Simulation summary

formula & symmetry & case & measured & theory & result \\
\hline
Ba$_{3}$GeO$_{5}$ & P$\bar{4}$3m & Na$_{\mathrm{Ba}}$ defect, 1 in 12 & - & r2SCAN & a 5.518 angstrom; mean dopant-site bond length (CN = 6) 2.597 angstrom; volume change per atom -2.798 % \\
Cs$_{4}$CdNi$_{3}$F$_{12}$ & R$\bar{3}$m & Al$_{\mathrm{Ni}}$ defect (site 1 of 2), 1 in 6 & - & r2SCAN & a 6.237 angstrom; c-axis lattice parameter 30.00 angstrom; mean dopant-site bond length (CN = 6) 1.816 angstrom; volume change per atom 1.288 % \\
Heusler MnCo$_{2}$Sb & - & - & - & r2SCAN & a 5.975 angstrom; density 9.170 g/cm3; mean nearest-neighbor separation 2.587 angstrom; average bond length from Sb to its 8 closest atoms 2.587 angstrom \\
Sc$_{5}$Si$_{2}$Sb & Fmmm & Hf$_{\mathrm{Sc}}$ defect (9-fold site), 1 in 20 & - & r2SCAN & a 10.18 angstrom; length of lattice vector b 10.24 angstrom; c-axis lattice parameter 12.68 angstrom; mean dopant-site bond length (CN = 9) 3.033 angstrom; volume change per atom -0.577 % \\
GaAl$_{4}$As$_{3}$Sb$_{2}$ & I$\bar{4}$m2 & Sn$_{\mathrm{Al}}$ defect (site 1 of 2), 1 in 20 & - & r2SCAN & a 4.175 angstrom; c-axis lattice parameter 29.48 angstrom; mean dopant-site bond length (CN = 4) 2.742 angstrom; volume change per atom 1.202 % \\
K$_{2}$GeSe$_{3}$ & P$\bar{1}$ & - & - & r2SCAN & a 6.899 angstrom; length of lattice vector b 7.474 angstrom; c-axis lattice parameter 8.599 angstrom \\
In$_{5}$GaTeSe$_{5}$ & P3m1 & - & - & r²SCAN+D3(BJ) & a 4.028 angstrom; c-axis lattice parameter 25.31 angstrom \\
Cr$_{2}$TiHf$_{2}$N$_{5}$ & R$\bar{3}$m & - & - & r2SCAN & a 3.095 angstrom; c-axis lattice parameter 36.87 angstrom \\
Ir3Si & I4/mcm & Sn substituting for Ir (12-fold site), 1 in 24 & - & r2SCAN & a 5.301 angstrom; c-axis lattice parameter 7.926 angstrom; mean dopant-site bond length (CN = 12) 2.790 angstrom; volume change per atom 1.527 % \\
Pb$_{3}$S$_{2}$Se & Cm & P$_{\mathrm{Se}}$ defect (site 2 of 2), 1 in 6 & - & r2SCAN & a 16.79 angstrom; length of lattice vector b 4.145 angstrom; c-axis lattice parameter 10.44 angstrom; mean dopant-site bond length (CN = 6) 2.955 angstrom; volume change per atom -2.411 % \\
In$_{6}$P$_{4}$AsSb & C2 & - & - & r2SCAN & a 6.053 angstrom; length of lattice vector b 18.10 angstrom; c-axis lattice parameter 6.049 angstrom \\
Y$_{2}$C$_{2}$Se & P$\bar{1}$ & Zr$_{\mathrm{Y}}$ defect, 1 in 12 & - & PBEsol & a 3.924 angstrom; length of lattice vector b 6.696 angstrom; c-axis lattice parameter 7.053 angstrom; avg. dopant–NN distance 2.116 angstrom; volume change per atom -1.591 % \\
Pb$_{7}$S$_{2}$Se$_{5}$ & C2/m & Bi$_{\mathrm{S}}$ defect, 1 in 6 & - & r2SCAN & a 7.523 angstrom; length of lattice vector b 4.344 angstrom; c-axis lattice parameter 24.95 angstrom; mean dopant-site bond length (CN = 6) 3.148 angstrom; volume change per atom 1.124 % \\
Cs$_{2}$TiP$_{2}$ & Ibam & - & - & HSE06 & a 7.760 angstrom; length of lattice vector b 14.18 angstrom; c-axis lattice parameter 6.447 angstrom \\
B20 PtAl & P2$_{1}$3 & Mn$_{\mathrm{Pt}}$ defect, 3.12% Mn & - & PBEsol & a 4.869 angstrom; mean dopant-site bond length (CN = 7) 2.659 angstrom; volume change per atom 0.049 % \\
Sn3Ge5C2 & Imm2 & Sb substituting for Ge (next to 2 Ge and 2 Sn), 1 in 25 & - & r2SCAN & a 3.873 angstrom; length of lattice vector b 3.930 angstrom; c-axis lattice parameter 28.17 angstrom; mean dopant-site bond length (CN = 4) 2.682 angstrom; volume change per atom 1.203 % \\
SnSi4CGe4 & I-4m2 & P substituting for C, 1 in 5 & - & r2SCAN & a 3.862 angstrom; c-axis lattice parameter 27.26 angstrom; mean dopant-site bond length (CN = 4) 2.489 angstrom; volume change per atom 1.796 % \\
BaSr$_{2}$CaTe$_{4}$ & P2/m & Se$_{\mathrm{Te}}$ defect (next to 1 Ba, 2 Ca and 3 Sr), 1 in 16 & - & HSE06 & a 8.188 angstrom; length of lattice vector b 4.735 angstrom; c-axis lattice parameter 8.193 angstrom; mean dopant-site bond length (CN = 6) 3.252 angstrom; volume change per atom -1.053 % \\
Ni$_{2}$CuAl$_{3}$ & P4/mmm & Mn$_{\mathrm{Cu}}$ defect, 1 in 4 & - & r2SCAN & a 2.891 angstrom; c-axis lattice parameter 8.741 angstrom; mean dopant-site bond length (CN = 14) 2.713 angstrom; volume change per atom 0.656 % \\
FeAgCuO$_{4}$ & C2/c & Na$_{\mathrm{Ag}}$ defect, 1 in 4 & - & PBEsol & a 7.934 angstrom; length of lattice vector b 9.679 angstrom; c-axis lattice parameter 5.600 angstrom; mean dopant-site bond length (CN = 4) 2.170 angstrom; volume change per atom -0.124 % \\
WPd$_{4}$ & R$\bar{3}$m & - & - & r2SCAN & a 2.774 angstrom; c-axis lattice parameter 33.88 angstrom \\
gamma-Si3N4 & Fd-3m & Mg substituting for Si (6-fold site), 4.17% Mg & - & r2SCAN & a 7.761 angstrom; mean dopant-site bond length (CN = 6) 2.042 angstrom; volume change per atom 1.204 % \\
cubic Laves phase TiCr$_{2}$ & - & Co$_{\mathrm{Cr}}$ defect, 25% Co & - & r2SCAN & a 6.762 angstrom; mean dopant-site bond length (CN = 6) 2.434 angstrom; volume change per atom -2.838 % \\
MoCoPt$_{14}$ & P4/mmm & - & - & r2SCAN & a 5.516 angstrom; c-axis lattice parameter 7.932 angstrom \\
Ta$_{2}$NbSi$_{3}$C$_{6}$ & P3m1 & Ge$_{\mathrm{C}}$ defect (site 6 of 6), 1 in 24 & - & r2SCAN & a 3.253 angstrom; c-axis lattice parameter 16.45 angstrom; mean dopant-site bond length (CN = 4) 2.230 angstrom; volume change per atom 2.865 % \\
Ga$_{2}$Al$_{2}$PAs$_{3}$ & Amm2 & - & - & r2SCAN & a 3.975 angstrom; length of lattice vector b 7.957 angstrom; c-axis lattice parameter 11.23 angstrom \\
Fe$_{7}$GaN$_{2}$ & Fm$\bar{3}$m & O$_{\mathrm{N}}$ defect, 1 in 8 & - & PBEsol & a 7.402 angstrom; mean dopant-site bond length (CN = 6) 1.878 angstrom; volume change per atom 0.883 % \\
YTlSSe & P6$_{3}$mc & P$_{\mathrm{S}}$ defect, 1 in 8 & - & r2SCAN & a 4.093 angstrom; c-axis lattice parameter 15.19 angstrom; mean dopant-site bond length (CN = 3) 2.806 angstrom; volume change per atom -0.411 % \\
MnPt$_{5}$P & P4/mmm & - & a = 3.897, c = 6.932 Å (single crystal, 300 K, single-crystal XRD) & r2SCAN & a 3.909 angstrom; c-axis lattice parameter 6.936 angstrom \\
Ti$_{2}$BN & Cmcm & - & - & r2SCAN & a 3.136 angstrom; length of lattice vector b 17.11 angstrom; c-axis lattice parameter 3.010 angstrom; density 4.959 g/cm3; mean nearest-neighbor separation 1.954 angstrom; separation of the closest pair of atoms 1.782 angstrom \\
scandium sesquiselenide (Sc$_{2}$Se$_{3}$) & Pnma & - & Sc2Se3 (Sc2S3 type, orthorhombic, Fddd): density 4.55 g/cm³ (298 K) & r2SCAN & a 10.59 angstrom; length of lattice vector b 3.786 angstrom; c-axis lattice parameter 10.63 angstrom; density 5.091 g/cm3; mean nearest-neighbor separation 2.755 angstrom; average bond length from Se to its 4 closest atoms 2.783 angstrom \\
RuFeAl2 & Fm-3m & - & - & r2SCAN & a 5.871 angstrom \\